Computed values

## tetragonal CaHgGe in P4/nmm
vdW-DF-C09 results
density of states N(E) averaged over approximately EF ± 0.2 eV: 0.260 states/eV per atom

## hexagonal tin dioxide (SnO2) in P6_222
PET-OMat-S (machine-learned potential) results
cell volume per atom: 23.1 Å^3/atom
expt.: SnO2 (P42/mnm): volume 11.91 Å³/atom (diffraction)

## CdZn7S6Se2 in P3m1
GGA-PBEsol results
formation energy from the elements: -0.73 eV per atom

## Mg6S4SeTe in Cm
r²SCAN+rVV10 results
remark: doubtful
harmonic mean of the directional hole effective masses: 0.569 m_e

## Ba2Sc2O5 in Pbam
HSE results
calculated E_gap: 4.19 eV

## trigonal CoPtF6 in P-31c
r²SCAN results
formation energy from the elements: -1.83 eV per atom

## Be2SSe in I-42d, -1% biaxial strain in the (100) plane
TASK results
remark: doubtful
electron band mass: 0.34 m_e

## MgCd6ZnS8 in P-42m, at 4 GPa
GGA-PBEsol results
electron band mass: 0.15 m_e